{"compound": "double perovskite La2NiPtO6", "method": "r²SCAN", "bulk modulus [GPa]": 169}
{"compound": "La3ZrO", "space_group": "Pm-3m, cubic", "method": "GGA-PBEsol", "bulk modulus [GPa]": 69}
{"compound": "HoBi7Zn16V8O48", "space_group": "P1, triclinic", "method": "r²SCAN", "bulk modulus [GPa]": 86}
{"compound": "Gd2LuNi9", "space_group": "R-3m", "method": "r²SCAN", "bulk modulus [GPa]": 143}
{"compound": "HfNb3Al2C2", "space_group": "P3m1, trigonal", "method": "r²SCAN", "bulk modulus [GPa]": 175}
{"compound": "Ti3AlO", "space_group": "Cmcm, orthorhombic", "method": "r²SCAN", "bulk modulus [GPa]": 155}
{"compound": "TmFe3Si2", "space_group": "Pmmn, orthorhombic", "method": "r²SCAN", "bulk modulus [GPa]": 125}
{"compound": "C6H8N4", "space_group": "Pna21", "method": "r²SCAN", "bulk modulus [GPa]": 15}
{"compound": "Cs3PdBr5", "space_group": "P4/mbm", "method": "r²SCAN+rVV10", "bulk modulus [GPa]": 14}
{"compound": "TaNbW", "space_group": "Fmm2", "method": "r²SCAN", "bulk modulus [GPa]": 223}
{"compound": "CeRu3B2", "space_group": "P6/mmm", "method": "r²SCAN", "bulk modulus [GPa]": 240}
{"compound": "MoMn3Ni12", "space_group": "P4/mmm", "method": "r²SCAN", "bulk modulus [GPa]": 201}
{"compound": "Ba3Fe10SnO20", "space_group": "C2/m, monoclinic", "method": "r²SCAN", "bulk modulus [GPa]": 103}
{"compound": "NiAs-type CrSb", "method": "r²SCAN", "bulk modulus [GPa]": 76}
{"compound": "NiCo3O8", "space_group": "R-3m, rhombohedral", "method": "r²SCAN+U+rVV10", "bulk modulus [GPa]": 82}
{"compound": "ordered Mg0.8Hg0.2Se", "space_group": "P3m1, trigonal", "method": "r²SCAN+rVV10", "bulk modulus [GPa]": 51}
{"compound": "CrB-type NdPt", "method": "r²SCAN", "bulk modulus [GPa]": 100}
{"compound": "CoMn2Ti2S8", "space_group": "C2/m", "method": "r²SCAN", "bulk modulus [GPa]": 63}
{"compound": "SnSb2Te4", "space_group": "R3m, rhombohedral", "expt.": "SnSb2Te4 (R-3m): bulk modulus = 31.6 GPa (300 K, high-pressure powder XRD)", "method": "r²SCAN+rVV10", "bulk modulus [GPa]": 32}
{"compound": "Cs8Cd8In7TiF48", "space_group": "P-1, triclinic", "method": "r²SCAN", "bulk modulus [GPa]": 35}
{"compound": "Sc4CS2", "space_group": "Cmmm, orthorhombic", "method": "r²SCAN", "bulk modulus [GPa]": 92}
{"compound": "orthorhombic Cu2CdGeSe4", "method": "r²SCAN", "bulk modulus [GPa]": 63}
{"compound": "Ti6Nb17MoO36", "space_group": "P1, triclinic", "method": "r²SCAN+U", "bulk modulus [GPa]": 164}
{"compound": "BeHf6N4", "space_group": "R-3m, rhombohedral", "method": "r²SCAN", "bulk modulus [GPa]": 190}